MnFePtNi (R3m, #160) | MACE-MPA-0 (machine-learned potential) (remark: not the ground state) | C44: 59.44 GPa | VRH Poisson's ratio: 0.300 | polycrystalline longitudinal sound velocity: 4.274 km/s | polycrystalline transverse sound velocity: 2.284 km/s | Debye temperature from elastic constants: 323.6 K
CdZn$_{4}$S$_{4}$Se (R3m, #160) | Stillinger-Weber (force field) | C44: 26.34 GPa
Ni$_{2}$AuSn (Fm$\bar{3}$m, #225) | DFT (PBE) | C44: 63.19 GPa
CuAu-ordered GaP$_{0.5}$As$_{0.5}$ | SevenNet-0 (machine-learned potential) | C44: 35.02 GPa | VRH Poisson's ratio: 0.309 | polycrystalline longitudinal sound velocity: 4.839 km/s | polycrystalline transverse sound velocity: 2.542 km/s | Debye temperature from elastic constants: 301.4 K
InGaAlP$_{3}$ (P3m1, #156) | MACE-MPA-0 (machine-learned potential) | C44: 32.21 GPa
Ga$_{4}$Al$_{3}$InSb$_{8}$ (P3m1, #156) | MACE-MPA-0 (machine-learned potential) | C44: 22.05 GPa | Γ-point frequency of the computational cell's topmost phonon branch: 285.7 cm^-1 | mixing enthalpy with respect to P3m1 GaAlSb$_{2}$ and P3m1 GaInSb$_{2}$: -0.328 meV atom⁻¹
InGa$_{3}$As$_{2}$Sb$_{2}$ (P3m1, #156) | PET-MAD-S 1.6 (machine-learned potential) | C44: 24.50 GPa | VRH Poisson's ratio: 0.266 | empirical Vickers hardness estimate: 4.375 GPa | polycrystalline longitudinal sound velocity: 4.082 km/s | polycrystalline transverse sound velocity: 2.304 km/s | Debye temperature from elastic constants: 253.5 K
GaAlO$_{3}$ (R3, #146) | DFT (PBEsol) | C44: 81.22 GPa
WSiC2 (P63mc) | PET-OMat-S (machine-learned potential) | C44: 67.69 GPa
HfSnSi$_{2}$O$_{8}$ (I$\bar{4}$m2, #119) | MACE-MPA-0 (machine-learned potential) | C44: 85.29 GPa | VRH Poisson's ratio: 0.307 | polycrystalline longitudinal sound velocity: 7.338 km/s | polycrystalline transverse sound velocity: 3.873 km/s | Debye temperature from elastic constants: 579.8 K
Al$_{2}$NP (R3m, #160) | MACE-MPA-0 (machine-learned potential) | C44: 54.93 GPa | VRH Poisson's ratio: 0.297 | empirical Vickers hardness estimate: 8.020 GPa | polycrystalline longitudinal sound velocity: 8.246 km/s | polycrystalline transverse sound velocity: 4.427 km/s | Debye temperature from elastic constants: 594.7 K
LiCuIn$_{4}$ (I422, #97) | MACE-MPA-0 (machine-learned potential) | C44: 7.80 GPa
SrCoNiAs$_{2}$ (I$\bar{4}$m2, #119) | SevenNet-l3i5 (machine-learned potential) | C44: 27.47 GPa
chalcopyrite CuInTe$_{2}$ | PBE+D3(BJ) (remark: doubtful) | C44: 26.43 GPa | VRH Poisson's ratio: 0.331 | polycrystalline longitudinal sound velocity: 3.566 km/s | polycrystalline transverse sound velocity: 1.791 km/s | Debye temperature from elastic constants: 191.7 K; vs observed: Poisson's ratio = 0.313, longitudinal speed of sound = 3.52 km/s (at room temperature, by ultrasonic pulse-echo, on a polycrystal), transverse speed of sound = 1.853 km/s (polycrystal, 295 K, ultrasonic pulse-echo), Debye temperature = 197.5 K (polycrystal, from elastic constants, pulse-echo overlap sound velocities)
TiW3Fe8 (P3m1) | PET-OMat-S (machine-learned potential) | C44: 81.96 GPa | Γ-point frequency of the computational cell's topmost phonon branch: 374.1 cm^-1
WPdGe (P$\bar{6}$2m, #189) | PET-OMat-S (machine-learned potential) | C44: 93.16 GPa
Y$_{2}$O$_{3}$ (R$\bar{3}$c, #167) | MACE-MPA-0+D3(BJ) (machine-learned potential) | C44: 62.74 GPa | VRH Poisson's ratio: 0.311 | polycrystalline longitudinal sound velocity: 6.522 km/s | polycrystalline transverse sound velocity: 3.418 km/s | Debye temperature from elastic constants: 465.0 K; vs observed: Y2O3 (Ia-3): Poisson's ratio = 0.3 (polycrystal, 99.99% dense, ultrasonic pulse-echo), longitudinal speed of sound = 6.931 km/s (polycrystal, 99.7% dense, ultrasonic), transverse speed of sound = 3.67 km/s (polycrystal, 99.99% dense, ultrasonic pulse-echo); Y2O3 (cubic, Ia-3): Debye temperature = 465 K (single crystal)
MoPb$_{2}$ (P6$_{4}$22, #181) | DFT (PBEsol) (remark: doubtful) | C44: 46.67 GPa | VRH Poisson's ratio: 0.314 | polycrystalline longitudinal sound velocity: 3.556 km/s | polycrystalline transverse sound velocity: 1.850 km/s | Debye temperature from elastic constants: 221.6 K
Pb2HfZrO6 (P4/mmm) | MACE-MPA-0 (machine-learned potential) | C44: 65.86 GPa | Γ-point frequency of the computational cell's topmost phonon branch: 767.6 cm^-1
Ca2TiMnO6 (P4/mmm) | SevenNet-l3i5+D3(BJ) (machine-learned potential) | C44: 89.43 GPa | Γ-point frequency of the computational cell's topmost phonon branch: 820.8 cm^-1
TaNbC2 (P-6) | PET-OMat-S (machine-learned potential) (remark: doubtful: the cell's symmetry or starting geometry may have kept it from a lower structure) | C44: 124.8 GPa | VRH Poisson's ratio: 0.290
InGa$_{2}$Bi$_{3}$ (I$\bar{4}$m2, #119) | DFT (PBE) | C44: 21.00 GPa | VRH Poisson's ratio: 0.292 | polycrystalline longitudinal sound velocity: 2.853 km/s | polycrystalline transverse sound velocity: 1.546 km/s | Debye temperature from elastic constants: 156.1 K
Sc2O3 (R-3c) | MACE-MPA-0 (machine-learned potential) | C44: 84.86 GPa | VRH Poisson's ratio: 0.282 | polycrystalline longitudinal sound velocity: 8.461 km/s | polycrystalline transverse sound velocity: 4.661 km/s | Debye temperature from elastic constants: 676.4 K; vs observed: Sc2O3 (Ia-3): Poisson's ratio = 0.288 (polycrystal, 99.8% dense, ultrasonic pulse-echo), longitudinal speed of sound = 8.803 km/s (polycrystal, 99.8% dense, ultrasonic pulse-echo), transverse speed of sound = 4.801 km/s (polycrystal, 99.8% dense, ultrasonic pulse-echo)
BeHg2Zn2Te5 (R3m) | PET-MAD-S 1.6+D3(BJ) (machine-learned potential) | C44: 17.64 GPa